compound	space group	system	theory	remark	result	observed
Hf2Se8TiZr	C2/m, #12	-	BEEF-vdW	doubtful: it includes the strain energy of another functional's geometry	ΔHf -1.25 eV/atom	-
Sc7AlN8	P4/mmm	-	DFT (PBEsol)	-	ΔHf -1.94 eV/atom	-
C2Cr4GeLa2Si3	I4mm, #107	-	DFT (PBEsol)	-	mean atomic volume 14.3 Å³/atom	-
PtSe4Sn	Imma, #74	-	hybrid DFT (HSE06)	-	theoretical direct band gap 1.094 eV	-
MgGa2Se4	P-42m	-	PET-OMAD-S+D3(BJ) (machine-learned potential)	-	ΔHf -0.71 eV/atom	-
In2Ni	Fm-3m, #225	under biaxial strain of +2% in the (001) plane, other dimensions fixed	hybrid DFT (HSE06)	without LO-TO splitting	highest optical phonon frequency at Γ 161 cm-1	-
Cu3Mg2Sc2Zn	P-4m2, #115	-	rev-vdW-DF2	-	ΔHf -0.26 eV/atom	-
MnO	R3m, #160	-	hybrid DFT (HSE06)	-	theoretical band gap 1.41 eV	MnO (Fm-3m): band gap = 3.6 eV
Re2N	P63/mmc	-	hybrid DFT (HSE06)	-	mean atomic volume 11.2 Å³/atom	-
Pt2Ru	Cmcm, #63	-	DFT (LDA)	-	near-Fermi-level density of states (DOS, window half-width ≈ 0.4 eV) 1.465 states/eV per atom	-
AgLa2	I4/mmm, #139	-	r²SCAN+D4	-	mean atomic volume 30.0 Å³/atom	-
Ag3CuIn2	Pm, #6	shear strain of +1.5% between the [001] and [010] directions	PET-OMat-S (machine-learned potential)	-	softest optical mode frequency at q = 0 (negative if unstable) 43.77 cm-1	-
Zr3Mo	Cmmm	-	DFT (r2SCAN)	-	density ρ 7.412 g/cm^3; mean nearest-neighbor separation 2.937 angstrom; a-axis lattice constant 7.224 angstrom; b lattice parameter 13.46 angstrom; lattice parameter c 3.405 angstrom; mean first-shell distance at the Zr site 3.175 angstrom	-
CN2Zn	R-3m, #166	-	WC	-	theoretical band gap 2.00 eV	CN2Zn (I-42d): band gap = 4.32 eV (indirect gap)
Nb2Ru3	I4/mmm, #139	-	r²SCAN+D3(BJ)-ATM	-	near-Fermi-level density of states (DOS, window half-width ≈ 0.4 eV) 0.652 states/eV per atom	-
AlAs6Ga4Y	P3m1, #156	-	MACE-MPA-0 (machine-learned potential)	-	bulk modulus B 61 GPa	-
B2CoO4	C2/c, #15	-	hybrid DFT (HSE06)	not the ground state	magnetic moment 0.43 μ_B/atom	-
Ag	Fm-3m, #225	under uniaxial strain of +1.6% in the [111] direction	SCC-DFTB (tight binding)	-	mean atomic volume 19.4 Å³/atom	unstrained Ag (Fm-3m): volume = 17.05 Å³/atom (293 K, diffraction)
CdIn2SiAs3P	Cm	-	PET-OMAD-S (machine-learned potential)	-	bulk modulus B 62 GPa	-
NbTaW6	P4/mmm, #123	-	WC+SOC	-	near-Fermi-level density of states (DOS, window half-width ≈ 0.2 eV) 0.387 states/eV per atom	-
Cu2LiS3SeV	Cm, #8	-	HSEsol	-	bulk modulus B 27 GPa	-
O3Sc2	C2/m, #12	-	DFT (r2SCAN)	-	ΔHf -3.79 eV/atom	O3Sc2 (Ia-3): formation enthalpy = -455.4 kcal/mol (298 K)
AsGaIn3P3	Cm, #8	-	DFT (r2SCAN)	-	density ρ 4.846 g/cm^3; mean nearest-neighbor separation 2.478 angstrom; a-axis lattice constant 13.69 angstrom; b lattice parameter 4.126 angstrom; lattice parameter c 7.167 angstrom; β (conventional cell) 99.89 degrees	-
C3Lu2N6	C2/m, #12	-	DFT (PBEsol)	-	mean atomic volume 11.9 Å³/atom	C3Lu2N6 (R32): volume = 15.16 Å³/atom (293 K, diffraction)